| formula | space group | theory | cell volume per atom [A^3/atom] | expt. |
|---|---|---|---|---|
| tin(II) chloride | I-4 | r2SCAN+rVV10 | 36.2 | SnCl2 (Pnma): volume = 26.49 Å³/atom (diffraction) |
| Ca2 Fe1 O4 | C2/m | r2SCAN+U | 14.0 | - |
| Al9 N7 O3 | R3m | r2SCAN | 10.1 | - |
| Ag1 Cl6 Cs2 Na1 | Fm-3m | r2SCAN+rVV10 | 28.0 | - |